Computed values

HSE06@PBE predicts that PdNa₂C₂ (No. 164) (10 GPa) has a calculated smallest direct gap of 1.788 eV. Experimentally, PdNa2C2 (P-3m1) at ambient pressure has a smallest direct gap of 2.09 eV (powder, diffuse reflectance).
MACE-MPA-0 (machine-learned potential) predicts that Al₂YLaO₆ (No. 123) (remark: without LO-TO splitting) has a top optical phonon of 739 cm⁻¹.
rev-vdW-DF2 predicts that ordered Ga₀.₅In₀.₅As₀.₅Sb₀.₅ (No. 160) has a lowest optical phonon at the zone centre (negative if imaginary) of 37.99 cm⁻¹.
DFT-PBEsol gives Zn₃SeTe₂ (No. 156) an energy of formation of -0.46 eV per atom.
DFT-PBE gives cubic Laves phase Ni₂Ca (1.5 GPa) a density of states within about 0.2 eV of the Fermi level of 0.909 states/eV per atom.
DFT-r2SCAN gives a sheet of VMoO5 (-2% uniaxial strain in its plane, at right angles to a shortest lattice vector) (remark: doubtful) a net moment of 0.14 μB per atom.
DFT-PBEsol gives NiCo₂Si₆ (No. 164) (-1.5% (0001) biaxial strain) a density of states within about 0.2 eV of the Fermi level of 0.213 states/eV per atom, an energy relative to the unstrained cell of 7.313 meV/atom and a mean in-plane stress, positive in tension of -6.417 GPa.
DFT-PBE predicts that ordered Ge₀.₅Si₀.₅O₂ (No. 109) (under uniaxial strain of +1% in the [110] direction) has a mean electron mass of 0.35 electron masses.